Computed values

When PdMnSb (F-43m) is measured, the volume is 20.16 Å³/atom (diffraction). half-Heusler PdMnSb was studied in PBE, where its cell volume per atom equals 20.3 Å3/atom.
A two-dimensional (2D) nanosheet of Sb2S3 (antimony(III) sulfide) (uniaxially strained by +0.8% along a shortest lattice vector) was studied in PBE+D4, where its electron affinity (EA) equals 5.03 eV.
Within AM05, rhombohedral ordered Hf0.8Zr0.2N (R-3m) ((010) biaxial strain, ε∥ = +3%, ε⊥ = 0) is found to have a near-Fermi-level density of states (DOS, window half-width ≈ 0.2 eV) of 0.318 states/eV per atom, an energy difference ΔE with respect to the unstrained lattice of 40.44 meV per atom and a mean biaxial stress (tension positive) of 17.34 GPa.
rhombohedral BFO (R3c) (uniaxial strain ε = -3% along [1-100]) was studied in CHGNet 0.3.0 (machine-learned potential), where its energy difference ΔE with respect to the unstrained lattice equals 4.014 meV per atom and its longitudinal stress in uniaxial tension (+) or compression (−) equals -3.280 GPa.